Calculated properties

r²SCAN run on RbInF4·2H2O in C2/c finished: bulk elastic modulus = 24 GPa
r²SCAN run on AlB2-type TaB2 in P6/mmm finished: bulk elastic modulus = 317 GPa; vs experiment: bulk modulus 336.3 GPa (AlB2-type hexagonal, powder, equation of state from high-pressure X-ray diffraction)
r²SCAN run on YCu7O12 in Im-3 finished: bulk elastic modulus = 210 GPa
r²SCAN run on SrCu2Au3 in P6/mmm finished: bulk elastic modulus = 100 GPa